revPBE+D3 gives cementite (triiron carbide) a m_spin(Fe) of 1.84 Bohr magnetons. When FeCr2S4 (Fd-3m) is measured, the Debye temperature is 250 K (cubic spinel, Moessbauer Debye temperature, Moessbauer spectroscopy). LDA predicts that spinel FeCr2S4 [Fd-3m] has a longitudinal velocity of sound of 5.67 km s⁻¹, a shear wave velocity of 3.01 km s⁻¹ and a Debye temperature θ_D of 403 K. Experiment gives Sb5O7I (P21/c) an optical gap of 3.3 eV (2MC, single crystal, 298 K, optical absorption edge). r2SCAN0 gives alpha-Sb₅O₇I (using the r2SCAN-rVV10 relaxed structure) a calculated bandgap of 4.5 eV. Experiment gives K4Ge(P2S6)2 (C2/c) a volume of 25.91 Å³/atom (293 K, diffraction). rev-vdW-DF2 gives K₄Ge(P₂S₆)₂ [C2/c] a mean atomic volume of 25 Å³/atom. B3LYP gives filled skutterudite LaFe₄Sb₁₂ (remark: in its own antiferromagnetic order) a total magnetic moment per atom of 0.0 μB per atom. BEEF-vdW gives Ba₃ThSe₇ [Imm2] a lattice parameter a of 5.888 Å, a unit-cell parameter b of 12.668 Å and a lattice constant c of 9.711 Å. Experimentally, BiOCl (P4/nmm) has a = 3.898, c = 7.395 Å (tetragonal). SCAN predicts that matlockite-type bismuth(III) oxychloride has a lattice parameter a of 3.890 Å and a lattice constant c of 7.512 Å. As measured, KCoF3 (Pm-3m) has a static permittivity of 7.01 (infrared reflectivity fit). r2SCAN+D3, with PBEsol+U's ε∞ gives perovskite potassium trifluorocobaltate(II) [Pm3̄m] a static k value of 7. As measured, CuCl2 (C2/m) has a volume of 21.92 Å³/atom (diffraction). GGA-PBE predicts that tolbachite (copper dichloride) [C2/m] has a mean atomic volume of 28 Å³/atom. r2SCAN+D3 gives Fe₂BP₃O₁₂ [P6₃/m] (remark: D3 may have made this false) an E_f of -2.2 eV/atom. In experiments on K2Se (Fm-3m), the volume is 37.69 Å³/atom (diffraction). BEEF-vdW predicts that antifluorite dipotassium selenide has a mean atomic volume of 40 Å³/atom. As measured, Dy3Ga5O12 (Ia-3d) has a volume of 11.65 Å³/atom (300 K, diffraction). HSE06+D3 predicts that DyGG garnet has a mean atomic volume of 11 Å³/atom. HSEsol predicts that Sn2Ta2O7 [Fd-3m] has a calculated direct band gap of 2.43 eV. As measured, CaWO4 (I41/a) has a Debye temperature of 348.1 K (tetragonal, 295 K, from elastic constants, Hill average of measured adiabatic single-crystal elastic constants). r2SCANh gives CaWO4 [I41/a] a Debye temperature θ_D of 358 K. As measured, PbAlO(BO3) (Pnma) has a volume of 11.33 Å³/atom (diffraction). r2SCAN+rVV10 predicts that mullite-type PbAlO(BO₃) has a mean atomic volume of 11 Å³/atom. When MgO (Fm-3m) is measured, the volume is 9.34 Å³/atom (300 K, diffraction). MS2 predicts that MgO (magnesium monoxide) has a mean atomic volume of 9 Å³/atom. Experimentally, NbIr (P4/mmm) has a bulk modulus of 301 GPa (CuAu type). OFR2 gives NbIr [P4/mmm] a bulk modulus B_0 of 279 GPa. Measurements on Sr2Nb2O7 (Cmc21) find a = 3.933, b = 26.726, c = 5.683 Å (diffraction, on the paper's own axes). GGA-PBEsol gives layered perovskite strontium pyroniobate [Cmc2₁] a lattice parameter a of 3.949 Å, a unit-cell parameter b of 26.834 Å and a lattice constant c of 5.687 Å. r2SCAN+D4 gives K3CdB5O10 [P21/c] a calculated bandgap of 4.5 eV. In the lab, CeCo3B2 (P6/mmm) shows a = 5.061 Å (298 K). r2SCAN+D4 predicts that CeCo₃B₂ [P6/mmm] has a lattice parameter a of 5.107 Å and a lattice constant c of 2.888 Å. HSE06+D3 predicts that orthorhombic perovskite lanthanum gallium oxide has an E_f of -2.9 eV/atom. When Pb2MnO4 (P-421c) is measured, a = 12.773, c = 5.142 Å (diffraction). r²SCAN predicts that Pb₂MnO₄ [P4̄2₁c] has a lattice parameter a of 12.886 Å and a lattice constant c of 5.128 Å. SCAN gives La₃CuGeSe₇ [P6₃] an E_f of -1.6 eV/atom. HSE06+D3 predicts that Tl₂Ba₂CaCu₂O₈ (TBCCO-2212) [I4/mmm] has an E_f of -1.6 eV/atom.